ZrIrSb (F-43m): theory against experiment

Lattice thermal conductivity at 300 K. In the lab it is 9.5 W/(m K) (thermal conductivity, polycrystal, 97% dense, 300 K, laser flash) and 9.3 W/(m K) (thermal conductivity, polycrystal, 97% dense, 300 K, laser flash). Calculations give 14.73 W/(m K) with Boltzmann equation in PET-OMAD, on a structure that the potential relaxed and DFT didn't, by the Boltzmann equation in a learned potential and 14.64 W/(m K) with Boltzmann equation in PET-MAD, on a structure that the potential relaxed and DFT didn't, by the Boltzmann equation in a learned potential.